Calculated properties

- In5Se (No. 12): r2SCAN+rVV10 net spin moment 0.00 Bohr magnetons per atom
- (010) weberite-type calcium pyroantimonate surface, against: GaN: HSE06, as a correction to r2SCAN (remark: a learned potential puts a cut that couldn't be used 0.31 J/m² lower) HSE06 ionisation potential (IP) 5.99 eV, electron affinity χ calculated with HSE06 2.13 eV
- ScHf3Si4 (No. 25): r2SCAN, for its lowest face surface energy γ 1.56 J m-2, work function Φ 4.17 eV
- GaB15Se16 (No. 8): DFT-HSE06 calculated electronic band gap 2.63 eV
- (001) MnFe4Si3 surface (No. 38), slab: large: RPBE ΔE_O (RPBE) -0.573 eV
- LiBa4CaSi8B4O28 (No. 42): DFT-PBEsol density 3.57 g/cm³, ΔE vs. competing phases 36 meV/atom, density of states at the Fermi energy 0.27 per eV per atom
- ordered Mg0.2Zn0.8S (No. 156): r2SCAN+rVV10 cell volume per atom 20.0 A^3/atom
- CuZn2GaS4 (No. 82): DFT-HSE06 calculated electronic band gap 2.52 eV
- BaSiP2 (No. 15): DFT-HSE06 calculated electronic band gap 1.43 eV
- Ti6InBi (No. 200): DFT-r2SCAN maximum on-site magnetic moment 0.81 μB, μ_0M_s 0.54 T, modulus of the electron spin polarization P(EF) 6 %, energy advantage of parallel spin alignment over the best alternative arrangement 15 meV per magnetic atom
- (103) La2SbO2 surface (No. 139): DFT-r2SCAN (remark: perhaps lowered by a distortion) surface energy per unit area 0.68 J m-2
- tetragonal La-1111: DFT-r2SCAN cell volume per atom 18.3 A^3/atom [measured: volume 17.79 Å³/atom (diffraction)]
- Ba4Nb4O11 (P4/mmm), (112) surface: DFT-r2SCAN surface energy per unit area 1.36 J m-2
- LuRu (No. 221): DFT-r2SCAN formation energy -0.45 eV atom⁻¹
- monoclinic HfO2 (P21/c), Te on Hf's site: the study of a defect in HSE06 (with r2SCAN's lattice and size correction) HSE06 donor ionization energy 3.79 eV, defect acceptor charge transition level (CTL) relative to EV from the HSE06 hybrid functional 4.50 eV, HSE06 energy separation between the deepest defect level and the nearest band edge 1.93 eV
- InTa3O9 (No. 11), substitutional Ge on the In site: the study of a defect in HSE06 (with r2SCAN's lattice and size correction) defect acceptor charge transition level (CTL) relative to EV from the HSE06 hybrid functional 2.67 eV, HSE06 energy separation between the deepest defect level and the nearest band edge 1.83 eV, Ge donor level below the conduction band minimum (HSE06) 1.83 eV